Calculated properties

Au<sub>4</sub>Al<sub>5</sub>Ga<sub>3</sub> (No. 215); DFT (PBE); mean atomic volume 19 Å^3/atom
β-cobalt; LAK; density of states within about 0.4 eV of the Fermi energy 0.602 states/eV per atom; degree of spin polarisation around E<sub>F</sub> -62.14 %; largest on-site spin moment 1.908 μB [observed: Co (cubic close-packed (fcc), nanocrystalline, Fm-3m): ordered moment = 1.8 μB (film, 21.6 nm, for Co, 300 K, SQUID magnetometry)]
Al<sub>3</sub>V<sub>3</sub>N<sub>8</sub> (No. 146), carbon at the nitrogen position (C<sub>N</sub>) (next to 3 Al), 12.5% C; DFT-LDA (remark: doubtful); total spin moment per cell 0.000 μB; largest on-site spin moment 0.000 μB
PbSiGe2 (R3m); PET-OMat-S (machine-learned potential) (remark: without LO-TO splitting); highest optical phonon frequency at Γ 347 1/cm
ruthenium, (10-10)-cut slab, about 12 Å thick; DFT (PBEsol); density of states within about 0.2 eV of the Fermi energy 1.145 states/eV per atom
α-germanium selenide (No. 62), two-dimensional (2D) nanosheet, 2 layers; HSE06@PBE; calculated minimum vertical band gap 1.616 eV [observed: GeSe (Pnma): smallest direct gap = 1.52 eV (nanostructure, 4 layers, diffuse reflectance)]
ilmenite-type zinc metagermanate(11-20) surface (No. 148), 7.6 Å film; PET-MAD-S 1.6 (machine-learned potential); E<sub>surf</sub> 1.3 J m-2
Ag<sub>3</sub>Zn (No. 221); DFT (PBEsol); mean atomic volume 16 Å^3/atom
zincblende cadmium telluride(110) surface (No. 216), 11.5 Å film; PBE+D3; calculated minimum vertical band gap 1.355 eV [observed: bulk CdTe (F-43m): band gap = 1.45 eV (bulk)]
CrVO<sub>3</sub> (No. 161); DFT (r2SCAN) (remark: not the ground state); a-axis length 5.031 angstrom; unit cell dimension c 13.65 angstrom; density 5.025 g/cc; mean nearest-neighbour distance 1.971 angstrom; average distance between Cr and its 6 nearest neighbours 2.010 angstrom
Ti<sub>5</sub>SiN<sub>8</sub> (No. 82), gallium at the titanium position (Ga<sub>Ti</sub>) (site 1 of 2), 1 in 10; DFT (PBE) (remark: doubtful: the moment doesn't fit the electron count, so bands are partly filled on this k-mesh); total spin moment per cell 0.698 μB; largest on-site spin moment 0.042 μB
tin telluride (No. 166), neutral tellurium on the tin site (Te<sub>Sn</sub>), under +0.75% of biaxial strain in the (0001) plane, 32-atom cell, Te-rich; DFT-LDA; defect formation energy 0.6 eV
CdSeO4 (Cmcm); DFT (PBE); mean atomic volume 15 Å^3/atom
Ti<sub>3</sub>Sn<sub>3</sub>N<sub>8</sub> (No. 174), carbon at the nitrogen position (C<sub>N</sub>) (next to 3 Ti), 6.25% C; DFT (PBE); a-axis length 8.708 angstrom; unit cell dimension c 3.369 angstrom; average distance from the impurity site to the 3 nearest atoms 2.013 angstrom; relative change in mean atomic volume 1.391 %
Ag (Fm-3m), (001) surface, 4.1 Å film; SCC-DFTB (tight binding); E<sub>surf</sub> 1.2 J m-2 [observed: Ag (Fm-3m): mean surface energy = 1.1 J/m² (solid-vapour, at the melting point)]
TaNb<sub>2</sub>V<sub>3</sub>N<sub>6</sub> (No. 157); PET-MAD-S 1.6 (machine-learned potential); formation energy from the elements -1.0 eV atom⁻¹
BaSi2, (11-20) film, about 10 Å thick, with Sc for the outermost Ba; DFT (PBEsol); calculated bandgap energy 0.0 eV
Cu8Sb3As (P4mm), neutral As-on-Sb antisite (site 3 of 3), 24-atom cell, from the pure elements; PET-MAD-S 1.6 (machine-learned potential); defect formation energy -0.1 eV
TiCrC2 (R-3m), neutral Cr vacancy, 28-atom cell; DFT (PBEsol); density of states within about 0.4 eV of the Fermi energy 0.492 states/eV per atom
rock-salt VC (Fm-3m); DFT (PBE); a-axis length 4.154 angstrom; density 5.834 g/cc; mean nearest-neighbour distance 2.077 angstrom; minimum nearest-neighbour distance 2.077 angstrom [observed: a = 4.18 Å (NaCl type), density = 5.77 g/cm³ (face-centred cubic)]
GaAl4P4As (Cm), (010) surface, 7.9 Å film; DFT-LDA; ionization potential 5.8 eV
Cu2MnSn (Cmcm); MACE-MPA-0 (machine-learned potential); mean atomic volume 15 Å^3/atom [observed: Cu2MnSn (Fm-3m): volume = 14.72 Å³/atom (diffraction)]
In<sub>3</sub>Al<sub>2</sub>As<sub>3</sub>Sb<sub>2</sub> (No. 8), neutral indium self-interstitial (In<sub>i</sub>), 30-atom cell, from the pure elements; r2SCAN+rVV10 (remark: doubtful: it includes the strain energy of another functional's geometry); defect formation energy 2.1 eV
PdNi (P-6m2), (11-20) surface, 5.3 Å film; DFT (PBEsol); work function φ 4.8 eV